V₂Pt₃ in I4/mmm
functional: DFT-PBEsol
formation energy: -0.56 eV/atom

TiRuCoGe in F-43m, neutral Ru vacancy, 32-atom cell, from the pure elements
functional: DFT (r2SCAN)
formation energy: 1.21 eV

Ca₂MgNi₂ in Immm
functional: DFT-PBEsol
bulk modulus: 52 GPa

ThCu2P2 in P-3m1
functional: SevenNet-l3i5 (machine-learned potential)
volume: 18.1 Å³/atom
experiment: volume = 18.18 Å³/atom (diffraction)

Hf₅Te₄ in I4/m
functional: DFT (r2SCAN)
density of states within about 0.4 eV of the Fermi level: 0.551 states/eV per atom

RhPO₅ in C2/c, neutral vacant O site (site 2 of 3), 28-atom cell
functional: PBEsol+DMFT
largest lasting moment of a d shell in the paramagnet: 0.151 μB
largest instantaneous moment of a d shell: 1.430 μB

Ba₂InO₃Br in P4/nmm, (100) facet, 8.5 Å film
functional: hybrid DFT (HSE06)
electron affinity: 3.01 eV

SrGa₂Al₆ in P4/mmm
functional: r2SCAN+D3(BJ)
density of states within about 0.4 eV of the Fermi level: 0.390 states/eV per atom

NiTi in Pnma, (010) facet, 8.1 Å film
functional: HSEsol
calculated band gap: 0.00 eV
experiment: bulk NiTi (phase not stated): band gap = 0 eV (metallic, no gap)

Cs₂SrMnBr₆ in P3̄m1, (101̄0) facet, 6.7 Å film
functional: HISS
calculated band gap: 5.25 eV

MgNbZn2 in P4/mmm, neutral Zn vacancy, 32-atom cell
functional: DFT (r2SCAN)
mean outward shift of the defect site's first shell of neighbours: -0.031 Å
largest shift of a host atom: 0.116 Å

Hf3PtSe8 in C2/m
functional: PET-OMAD-S+D3(BJ) (machine-learned potential)
shear modulus (Hill average): 23.57 GPa
Young's modulus (Hill average): 59.34 GPa
Poisson's ratio (Hill average): 0.259